First-principles data

PET-OMat-S (machine-learned potential) predicts that Mg₂RuRhNi₄C₂ in I4/mmm has a volume of 11.8 Å³/atom.
PBE predicts that RuCoSi₄ in R3̄m has a volume of 14.0 Å³/atom.
r2SCAN+rVV10 predicts that SnSi3Ge4 in R3m (-3.6% biaxial strain in the (10-10) plane) has a volume of 21.8 Å³/atom.
As measured, unstrained Al2O3 (R-3c) has a volume of 8.47 Å³/atom (diffraction). PBEsol gives alumina in R3̄ (under biaxial strain of +1.6% in the (0001) plane) a volume of 9.3 Å³/atom.